PdSe [P4_2/mbc, tetragonal] by AM05 => theoretical direct band gap 0.29 eV
Fe2P-type Pd2Si by MS2 => net spin moment 0.0 μB/atom
InSb2S4Cl [C2/m, monoclinic], on the r2SCAN+rVV10 structure by QSGW => theoretical direct band gap 2.70 eV; vs expt.: band gap = 1.8 eV (UV-vis diffuse reflectance)
Tl4Ta2S11 [P-1, triclinic], on the r2SCAN+rVV10 structure by DD-r2SCANH with spin-orbit coupling => theoretical band-gap energy 2.4 eV
EuBiW2O9 [Pnma, orthorhombic] by r2SCAN+D4 => heat of formation -2.4 eV atom⁻¹
NaAsS2 [P2_1/c, monoclinic] by rVV10 => theoretical direct band gap 1.28 eV; vs expt.: band gap = 2.23 eV
C54 TiSi2 [Fddd] by vdW-DF2 => volume 15 Å3/atom; vs expt.: volume = 14.14 Å³/atom (diffraction)
rock-salt CrN by GGA-PBEsol => m_spin(Cr) 1.87 Bohr magnetons; vs expt.: ordered moment = 2.4 μB (for Cr, in the orthorhombic phase below the Néel point, by neutron diffraction)
BaHgS2 [Pmc2_1, orthorhombic] by vdW-DF2 => theoretical direct band gap 1.07 eV
CeRhAs [Pnma, orthorhombic] by GGA-PBE => length of lattice vector a 7.592 Å, unit cell dimension b 4.397 Å, c-axis length 7.289 Å; vs expt.: a = 7.535, b = 4.308, c = 7.365 Å (on the paper's own axes)
Ag7PbP3S12 [P2_1/c, monoclinic], on the r2SCAN structure by mBJ => theoretical direct band gap 2.49 eV
α-CsCl [Pm-3m] by vdW-DF3-opt2 (remark: without LO-TO splitting) => highest-frequency Γ mode without LO–TO splitting 104 1/cm; vs expt.: CsCl (Pm-3m): highest zone-centre phonon = 101 cm⁻¹ (film, far-infrared transmission)
olivine Mg2SiO4, on the r2SCAN structure by G₀W₀@PBE => theoretical band-gap energy 8.0 eV; vs expt.: band gap = 8.4 eV (forsterite, single crystal)
Heusler Pd2HfAl [Fm-3m, cubic] by MS2 => longitudinal velocity of sound 4.38 km/s, S-wave velocity VS 1.53 km/s, Debye temperature TD 205 K; vs expt.: Debye temperature = 177 K (cubic Heusler, calorimetric, heat capacity)
perovskite CaSnO3 by revPBE+D3 => volume 13 Å3/atom; vs expt.: volume = 12.42 Å³/atom (diffraction)
orthorhombic BaZn2As2 by HSE06+D3 => heat of formation -0.8 eV atom⁻¹